Simulation summary

crystal; symmetry; case; theory; remark; result; expt.
TaNb4N5; #187; titanium dopant on a tantalum site, substitution level 1/4; PBEsol; -; substitutional energy -0.5 eV; -
Hf5ZrN6; #12; (100) surface plane, t_film = 6.8 Å; rev-vdW-DF2; doubtful; WF 2.6 eV; -
Mg4Zn4Te5Se3; Pm; -; PBE; -; "mass per unit volume 4.357 g/cm3; mean distance to the closest neighbouring atom 2.612 Å; lattice parameter a 7.524 Å; b-axis lattice constant 4.353 Å; cell length c 14.36 Å; ∠(a, c) of the conventional cell 90.02 degrees"; -
MgPbO2; #129; (100) surface plane, t_film = 8.0 Å; PBEsol; -; ionization potential 4.9 eV; -
SnHfGeSiO8; #3; -; SevenNet-0 (machine-learned potential); -; formation energy per atom -2.3 eV per atom; -
HgSbAsO6; #149; -; r2SCAN; -; conduction-band effective mass 0.21 m_e; -
InGaTe2; R-3m; (11-20) surface, 8.5 Å film; PET-OMat-S (machine-learned potential); -; surface energy per unit area 0.1 J/m2; -
In3GaSe3S; P3m1; neutral S vacancy, 32-atom cell; r2SCAN+D3(BJ); -; "computed widest DOS gap near the Fermi level EF 0.615 eV; computed E_LUMO − E_HOMO 0.615 eV"; -
BaYCu2O5; #123; -; PBE; -; "lattice parameter a 3.892 Å; cell length c 7.563 Å"; -
GeCSi4; P-1; -; PET-OMAD-S (machine-learned potential); -; "polycrystalline shear wave velocity 4.523 km s⁻¹; Debye temperature (elastic) 585.4 K"; -
phoenicochroite (CrPb2O5); -; -; HSE06; -; "computed widest DOS gap near the Fermi level EF 2.641 eV; computed E_LUMO − E_HOMO 2.641 eV"; CrPb2O5 (C2/m): band gap 2.4 eV (film, spectral photoconductivity)
NbTi3C4; #47; -; PET-OMAD-S (machine-learned potential); -; "VRH shear modulus G 161.3 GPa; polycrystalline Young's modulus (Hill) 397.9 GPa; Poisson's ratio (Hill) 0.234"; Ti0.75Nb0.25C (alloy, Fm-3m): Young's modulus 497 GPa (nanoindentation)